Calculations on α-quartz-type beryllium difluoride(0001) (5.2 Å slab) with r2SCAN meta-GGA yield a specific surface energy of 0.9 J/m².
Calculations on the (001) surface of ZrTi2N3 (Immm) (9.2 Å film) with DFT (PBEsol) yield a DOS within ~0.2 eV of E_F of 0.352 states/eV per atom.
With r2SCAN meta-GGA, we obtain for AgAlTe2 (R-3m) a DOS within ~0.4 eV of E_F of 0.255 states/eV per atom.
Calculations on FePtSi2(0 0 1) (P21, no. 4) (14.0 Å slab) with r2SCAN meta-GGA (remark: doubtful: it includes the strain energy of another functional's geometry) yield a specific surface energy of 1.6 J/m².
With DFT (PBEsol), we obtain for Sb substituting for Ta (site 4 of 4) in Ta2NbN3 (P3) (8.33% Sb) a DOS within ~0.4 eV of E_F of 0.143 states/eV per atom.
Calculations on Bi3Pt2Sb(0001) (R-3, no. 148) (7.9 Å slab) with PET-OMat-S (machine-learned potential) yield a specific surface energy of 0.4 J/m².
With DFT (PBE), we obtain for the (110) surface of ZrTaC2 (P4/mmm) (4.6 Å film) a vacuum work function of 3.1 eV.
Calculations on orthorhombic magnesium silicon nitride(0 1 0) (9.7 Å slab) with DFT-LDA yield an E_vac − E_CBM of 3.0 eV.
With DFT (PBEsol), we obtain for Al2NiPt(1 0 0) (P21, no. 4) (14.2 Å slab) a mean nearest-neighbour distance of 2.455 Å, an extent of the slab's atomic coordinates along the surface normal of 12.43 Å and a smallest interatomic separation of 2.418 Å.
Calculations on AlInS3 (R3c, no. 161) with PBE+D3 yield a hole effective mass m_h* harmonically averaged over directions of 0.672 m0.
With MACE-MPA-0 (machine-learned potential), we obtain for sodium zinc orthosilicate (Pc, no. 7) a cell volume per atom of 13 Å3/atom. As measured, it has a volume of 12.51 Å³/atom (diffraction).
Calculations on W substituting for Mo in a sheet of MoTe2 (1 in 12) with GLLB-SC yield a calculated widest gap in the density of states around E_F of 1.708 eV and a calculated energy separation between the highest filled and lowest empty states of 1.708 eV.
Calculations on L10 FeNi(1 1 0) (7.0 Å slab) with DFT (PBEsol) yield a vacuum work function of 4.7 eV.
Calculations on Ge3Si (P3m1, no. 156) with r2SCAN meta-GGA yield a cell parameter a of 3.955 Å and a c-axis lattice parameter of 12.99 Å.
With r2SCAN meta-GGA, we obtain for Nb2SnV(0 1 0) (Ama2, no. 40) (3.7 Å slab) a specific surface energy of 2.1 J/m².
With MEAM (force field), we obtain for the (11-20) surface of Si3C (R3m) (8.2 Å film) a specific surface energy of 2.0 J/m².